First-principles data

DFT (r2SCAN) gives Sn3N4 (tin nitride) (No. 159) a softest optical mode frequency at q = 0 (negative if unstable) of 68.40 cm-1.
DFT (LDA) predicts that Cu2Bi2PNCl2 (No. 160) (at 1.5 GPa) has an atomic volume of 18.2 Å³/atom.
DFT (PBEsol) gives PbSrSn2O6 (lead strontium tin oxide) (No. 123) an atomic volume of 13.5 Å³/atom.
DFT (PBE) gives Na2TaNbO6 (R3) (-1.5% biaxial strain in the (0001) plane) (remark: without LO-TO splitting) a top zone-centre optical mode of 780 cm-1.
DFT (LDA) gives Ga2AlAs3 (gallium aluminum arsenide) (No. 44) (biaxial ε∥ = -2%, (001) plane) a strain energy of 6.961 meV/atom and an average in-plane stress (tensile positive) of -2.564 GPa.
DFT (PBE) gives Sr2FeO3F (No. 129) (biaxial ε∥ = +0.5%, (001) plane) a lattice parameter a of 3.897 Å, a lattice parameter c of 13.29 Å, a mass density of 4.903 g cm⁻³, a nearest-neighbor distance averaged over all atoms of 2.186 Å, a shortest bond length from F to its first coordination sphere of 2.491 Å and a longest center-to-vertex distance in the F coordination polyhedron of 3.229 Å. Experimentally, unstrained Sr2FeO3F (P4/nmm) has a = 3.866, c = 13.177 Å.
DFT (PBE) predicts that FeP (iron phosphide) (No. 216) has a near-Fermi-level density of states (DOS, window half-width ≈ 0.2 eV) of 0.725 states/eV per atom and a mean Fermi velocity ⟨vF⟩ of 3.692 10⁵ m/s.
PET-MAD-S 1.6 (machine-learned potential) gives ZrWMo2N4 (P2/m) an atomic volume of 10.6 Å³/atom.
HSE06@PBE predicts that CdSn2ZnO4 (cadmium tin zinc oxide) (No. 99) (at 3 GPa) has a computed energy band gap of 1.61 eV.
DFT (LDA) predicts that ordered Mg0.2Cd0.8Te (No. 44) has an orientationally averaged effective hole mass (harmonic average) of 0.159 mₑ.
DFT (PBE) predicts that SnGe3Si8 (No. 156) (uniaxial strain ∥ [0001]: -1%) has an atomic volume of 22.2 Å³/atom.
DFT (PBEsol) predicts that hexagonal close-packed Re has an atomic volume of 14.6 Å³/atom. When it is measured, the volume is 14.71 Å³/atom (diffraction).
Stillinger-Weber (force field) predicts that a two-dimensional structure of ordered WSe1.5S0.5 (biaxial strain ε∥ = +4.8%) has a strain energy of 60.81 meV/atom and a mean normal membrane stress (tension positive) of 6.021 N/m.
DFT (PBE) predicts that the Sr-Sn-Bi compound SrSnBi2 (No. 139) has a near-Fermi-level density of states (DOS, window half-width ≈ 0.2 eV) of 0.606 states/eV per atom.
DFT (r2SCAN) predicts that SiMoN2 (No. 123) has an atomic volume of 9.9 Å³/atom.
PET-MAD-S 1.6 (machine-learned potential) gives the Ti-W-Mo-Al compound Ti2WMoAl12 (No. 139) (remark: without LO-TO splitting) a top zone-centre optical mode of 419 cm-1.
DFT (PBE) predicts that Ba3CdTa2O9 (P-3m1) (+1.5% biaxial strain in the (0001) plane, other dimensions held) (remark: doubtful) has an orientationally averaged effective hole mass (harmonic average) of 1.410 mₑ.
SCAN gives LiFeS2 (lithium iron sulfide) (No. 164) a magnetic moment per atom of 0.25 μ_B/atom.
PET-OMat-S (machine-learned potential) gives Ru6GeSi (P4/mmm) (remark: without LO-TO splitting) a top zone-centre optical mode of 271 cm-1.
LDA+SOC gives Ge4SSe2Te (No. 6) a computed energy band gap of 0.53 eV.
DFT (LDA) predicts that Ge5Si (No. 44) (biaxial ε∥ = +0.75%, (001) plane) has a computed energy band gap of 0.37 eV.
HSEsol predicts that LaVO3 (lanthanum vanadium oxide) (No. 221) (remark: not the ground state) has a computed energy band gap of 0.00 eV. In experiments on LaVO3 (Pnma), the optical gap is 1.0 eV (indirect absorption edge, approximate).
PBE+D3 gives In4Se3S (P3m1) a conduction-band effective mass of 0.08 mₑ.
PET-OMAD-S (machine-learned potential) gives a sheet of MoReS4 (-0.5% uniaxial strain in its plane, at right angles to a shortest lattice vector) a strain energy of 0.228 meV/atom and a 2D uniaxial stress σ (positive in tension) of -0.527 N/m.
MACE-MPA-0 (machine-learned potential) gives MnTe2 (Pa-3) (+3% biaxial strain in the (110) plane) an atomic volume of 26.3 Å³/atom. Measurements on unstrained MnTe2 (Pa-3) find a volume of 27.89 Å³/atom (diffraction).
DFT (PBEsol) predicts that Sr3O2S (No. 164) has an E_f of -2.53 eV/atom.
DFT (PBEsol) predicts that ordered MgSe0.75Te0.25 (No. 156) has an atomic volume of 27.8 Å³/atom.
PBEsol0 gives Zr2N2ClBr (No. 25) a computed energy band gap of 3.53 eV.
DFT (PBEsol) predicts that CrS2 (chromium sulfide) (No. 227) (biaxial ε∥ = -1.5%, (001) plane) has a mass density of 3.901 g cm⁻³, a nearest-neighbor distance averaged over all atoms of 2.309 Å, a shortest bond length from S to its first coordination sphere of 2.309 Å, a longest center-to-vertex distance in the S coordination polyhedron of 2.322 Å and an out-of-plane strain ε⊥ for the (001) orientation of 1.356 %.
GW (G0W0 from LDA) predicts that PdBr2 (palladium bromide) (No. 15) has a computed energy band gap of 1.51 eV.
DFT (PBE) predicts that a sheet of Fe2AsCl has a magnetic moment per atom of 1.20 μ_B/atom.
HSE06@PBE gives Pb8Cd2S5Te5 (No. 8) a computed minimum direct energy gap of 1.359 eV.